Calculated properties

Task: estimate the PBEsol result for a neutral Bi vacancy in Mg2RhBiO6 (R3) (40-atom cell, from the pure elements).
Answer: defect formation energy 5.50 eV

Q: What does r2SCAN give for Cu substituting for Ti (15-fold site) in Ti5Ge3 (P63/mcm) (1 in 20)?
A: The density of electronic states g(E) within roughly 0.4 eV on either side of the Fermi level is 0.654 states/eV per atom.

As measured, YH2 (Fm-3m) has a volume of 12.02 Å³/atom (diffraction).
Task: estimate the HSE06 result for δ-YH2.
Answer: average volume per atom 11.7 A^3/atom

When undoped ZnSe0.5Te0.5 (alloy, F-43m) is measured, the band gap is 2.12 eV.
Q: What does PBEsol give for iodine on the selenium site (ISe) (site 2 of 2) in ordered ZnSe0.5Te0.5 (Cm) (x_I = 12.5%)?
A: The calculated largest energy gap near the Fermi level is 1.016 eV and the calculated highest occupied to lowest unoccupied eigenvalue gap is 0.000 eV.

Q: What does LDA give for a neutral vacancy on the cadmium sublattice (VCd) (site 1 of 6) in Cd6ZnS2Se5 (R3m) (42-atom simulation cell) (remark: doubtful)?
A: The cell spin magnetic moment is 0.439 Bohr magnetons and the highest spin moment of any atom is 0.085 Bohr magnetons.

Q: What does LDA give for Cd5ZnO6 (C2/m)?
A: The calculated highest occupied to lowest unoccupied eigenvalue gap is 0.000 eV.

Task: estimate the r2SCAN result for a neutral vacancy on the gold sublattice (VAu) (site 3 of 3) in La2Au4InGa3 (P-4m2) (30-atom simulation cell).
Answer: density of electronic states g(E) within roughly 0.4 eV on either side of the Fermi level 0.529 states/eV per atom

Q: What does SevenNet-0 (machine-learned potential) give for tin on the phosphorus site (SnP) in ZrP2S6 (P42/m) (on 1 of 8 sublattice sites)?
A: The substitution energy E_sub is 0.74 eV.

Task: estimate the HSE12s result for V5Cr (P63/mmc).
Answer: density of electronic states g(E) within roughly 0.4 eV on either side of the Fermi level 0.416 states/eV per atom

Task: estimate the LAK result for MgCu2SiSSe3 (Cm).
Answer: calculated largest energy gap near the Fermi level 1.765 eV and calculated highest occupied to lowest unoccupied eigenvalue gap 1.765 eV

Q: What does LDA give for Ge substituting for Al (site 2 of 2) in Zn3Al2Sn3N8 (P-4) (1 in 4) (remark: doubtful: it includes the strain energy of another functional's geometry)?
A: The substitution energy E_sub is 2.64 eV.

Task: estimate the r2SCAN result for beryllium on the palladium site (BePd) in MoSi2-type Ti2Pd (I4/mmm) (on 1 of 9 sublattice sites).
Answer: a-axis length 3.072 Å, c-axis length 10.06 Å, mean distance between the dopant and its 8 nearest neighbours 2.699 Å and volume change per atom -0.669 %

Measurements on Bi2Se2Te (alloy, R-3m) find a band gap of 0.25 eV (ARPES at 10-80 K).
Task: estimate the mTASK result for skippenite (Bi2Se2Te) (R-3m).
Answer: calculated largest energy gap near the Fermi level 1.688 eV and calculated highest occupied to lowest unoccupied eigenvalue gap 1.688 eV

Task: estimate the CHGNet 0.3.0 (machine-learned potential) result for Sr2V2O7 (C2/m) (remark: without LO-TO splitting).
Answer: highest-frequency Γ mode without LO–TO splitting 838 cm-1

Q: What does PBEsol give for Cr substituting for V in TaNb2VN4 (P-6m2) (1 in 4)?
A: The density of electronic states g(E) within roughly 0.4 eV on either side of the Fermi level is 0.176 states/eV per atom.

Q: What does HSE06 give for the (001) surface of CsBF4 (Pnma) (11.5 Å film)?
A: The calculated smallest direct gap is 9.310 eV.

Task: estimate the vdW-DF2 result for nickel on the silver site (NiAg) in AgCu2PS4 (Pmn21) (on 1 of 4 sublattice sites) (remark: doubtful: it includes the strain energy of another functional's geometry).
Answer: substitution energy E_sub 0.37 eV

Q: What does HSE06 give for Co2AuSn4 (10-11) (R-3m) (thickness t = 10.7 Å)?
A: The work function φ is 4.42 eV.

Task: estimate the r²SCAN+SOC result for YPt2Ge (10-10) (P63/mmc) (thickness t = 15.0 Å).
Answer: work function φ 3.70 eV

Q: What does HSE06 give for Cs2MgCl4 (001) (I4/mmm) (thickness t = 8.4 Å)?
A: The γ_surf is 0.07 J/m².

Q: What does rVV10 give for arsenic on the sulfur site (AsS) (site 3 of 3) in ZrSn2S3Se3 (P3m1) (on 1 of 12 sublattice sites)?
A: The substitution energy E_sub is 1.61 eV.

Q: What does rVV10 give for the (110) surface of USb (Pm-3m) (10.4 Å film)?
A: The density of electronic states g(E) within roughly 0.2 eV on either side of the Fermi level is 1.678 states/eV per atom, the spin polarization around the Fermi energy is 81.55 % and the highest spin moment of any atom is 2.643 Bohr magnetons.

Q: What does HSEsol give for a neutral indium interstitial (In_i) in La6In2C (Fm-3m) (36-atom simulation cell)?
A: The density of electronic states g(E) within roughly 0.4 eV on either side of the Fermi level is 0.707 states/eV per atom.

Q: What does LDA give for MgCdZnS3 (100) (Imm2) (thickness t = 7.9 Å)?
A: The calculated E_gap is 2.07 eV.